First-principles data

Q: What does r²SCAN give for Ca<sub>3</sub>Ga<sub>2</sub>As<sub>2</sub>S<sub>2</sub> in P6<sub>3</sub>/mmc?
A: The volume is 23.0 A^3/atom.

Q: What does r2SCAN+rVV10 give for inverse perovskite Ba<sub>3</sub>PbO?
A: The volume is 32.4 A^3/atom.
In experiments on Ba3PbO (Pm-3m), the volume is 32.54 Å³/atom (diffraction).

Q: What does r2SCAN+rVV10 give for LiHoTe<sub>2</sub> in Fd-3m?
A: The volume is 28.0 A^3/atom.

Q: What does r2SCAN+U give for Fe3O2(BO3) in Pbam?
A: The volume is 10.0 A^3/atom.
When it is measured, the volume is 9.94 Å³/atom (diffraction).

Q: What does r2SCAN+U give for CaCuMnO<sub>4</sub> in Pmc2<sub>1</sub>?
A: The volume is 10.2 A^3/atom.

Task: estimate the r²SCAN result for Ge4Si5O18 in C2.
Answer: volume 13.0 A^3/atom

Q: What does r²SCAN give for Mn<sub>3</sub>Fe<sub>4</sub>Co<sub>9</sub> in Pm-3m?
A: The volume is 11.6 A^3/atom.

Task: estimate the r²SCAN result for Ag<sub>2</sub>PdCl<sub>4</sub> in P4/ncc.
Answer: volume 23.5 A^3/atom
In experiments on Ag2PdCl4 (Cmce), the volume is 23.43 Å³/atom (diffraction).

Q: What does r²SCAN give for RuOsB<sub>2</sub> in P-6m2?
A: The volume is 10.2 A^3/atom.

Task: estimate the r²SCAN result for Li<sub>5</sub>V<sub>12</sub>O<sub>30</sub> in Amm2.
Answer: volume 12.7 A^3/atom

Q: What does r²SCAN give for Ba<sub>2</sub>CaO<sub>2</sub>I<sub>2</sub> in I4/mmm?
A: The volume is 27.9 A^3/atom.

Task: estimate the r2SCANh result for Bi<sub>3</sub>AlO<sub>6</sub> in P2<sub>1</sub>.
Answer: volume 15.5 A^3/atom

Task: estimate the r²SCAN result for PaCN in C2/m.
Answer: volume 13.8 A^3/atom

Task: estimate the r2SCAN+rVV10 result for AgHgSI in P212121.
Answer: volume 28.8 A^3/atom
Measurements on AgHgSI (Pmma) find a volume of 29.06 Å³/atom (diffraction).

Q: What does r²SCAN give for Ta<sub>3</sub>NbO<sub>4</sub>(AsO<sub>4</sub>)<sub>4</sub> in P2<sub>1</sub>?
A: The volume is 15.0 A^3/atom.

Task: estimate the r²SCAN result for Ta<sub>2</sub>V<sub>2</sub>Sn<sub>2</sub>C<sub>3</sub> in C2/m.
Answer: volume 13.6 A^3/atom

Q: What does r²SCAN give for Fe<sub>2</sub>Co<sub>3</sub>Ga in P-3m1?
A: The volume is 11.4 A^3/atom.

Q: What does r²SCAN give for β-Nb2C in P-31m?
A: The volume is 14.1 A^3/atom.

Q: What does r²SCAN give for Re<sub>5</sub>CN in P-3m1?
A: The volume is 11.9 A^3/atom.

Task: estimate the r²SCAN result for Ni11CuB12 in Cm.
Answer: volume 8.0 A^3/atom

Task: estimate the B3LYP result for Ba<sub>13</sub>LaAcSn<sub>13</sub>O<sub>42</sub> in P1.
Answer: volume 14.8 A^3/atom

Task: estimate the PBEsol result for CuCdZnTe<sub>3</sub> in P-3m1.
Answer: volume 27.7 A^3/atom

Task: estimate the r²SCAN result for PdTi5Te10 in Cm.
Answer: volume 28.8 A^3/atom

Q: What does r²SCAN give for Ag6Hg3In2 in P-3?
A: The volume is 20.5 A^3/atom.

Task: estimate the r²SCAN result for GaGeSe in R-3m.
Answer: volume 24.9 A^3/atom

Task: estimate the r²SCAN result for Mg<sub>26</sub>ZnS<sub>27</sub> in F-43m.
Answer: volume 22.6 A^3/atom

Task: estimate the r²SCAN result for LaCo7Hg2 in R3m.
Answer: volume 15.3 A^3/atom

Task: estimate the r²SCAN result for Ti<sub>4</sub>C<sub>3</sub>Bi in P2<sub>1</sub>/m.
Answer: volume 15.1 A^3/atom

Q: What does r²SCAN give for Ca6Cu22Ga in Fm-3m?
A: The volume is 15.5 A^3/atom.

Task: estimate the r²SCAN result for YTiAl in I4/mmm.
Answer: volume 22.8 A^3/atom

Q: What does r2SCAN+U give for Ca<sub>4</sub>Ni<sub>3</sub>V(P<sub>2</sub>O<sub>7</sub>)<sub>4</sub> in P1?
A: The volume is 11.4 A^3/atom.

Q: What does r²SCAN give for LiAlSn<sub>2</sub>(BO<sub>3</sub>)<sub>4</sub> in R-3?
A: The volume is 9.2 A^3/atom.